First-principles data

Q: What does PBEsol give for ordered Hf0.5Zr0.5NbN2 (Pmmm, #47) (ε_biax = +1.5% in the (100) plane)?
A: The density of states within about 0.2 eV of the Fermi level is 0.455 states/eV per atom.

Task: estimate the SevenNet-0+D3(BJ) (machine-learned potential) result for ZnO (F-43m, #216).
Answer: volume 12 Å³ per atom
When ZnO (P63mc) is measured, the volume is 11.80 Å³/atom (diffraction).

Q: What does PBEsol give for ordered VSe0.5S0.5 (Pmmn, #59) (ε_biax = -0.8% in the (010) plane)?
A: The volume is 14 Å³ per atom.

Q: What does PBE+D2 give for an ultrathin sheet of CdI2?
A: The ionization energy is 6.3 eV.

Task: estimate the MACE-MPA-0 (machine-learned potential) result for Ni5Pt3PdFe3 (Pmmm, #47).
Answer: volume 13 Å³ per atom

Q: What does LDA give for TiSi2O6 (C222, #21)?
A: The volume is 16 Å³ per atom.

Q: What does PBE give for NiFe5O8 (R-3m, #166) (ε_biax = -0.75% in the (10-10) plane) (remark: not the ground state; doubtful)?
A: The magnetic moment is 0.7 μB per atom.

Q: What does rev-vdW-DF2 give for 2H-Ge (uniaxially strained by +3% along [11-20])?
A: The energy relative to the unstrained cell is 6.797 meV/atom and the uniaxial stress, positive in tension is 3.002 GPa.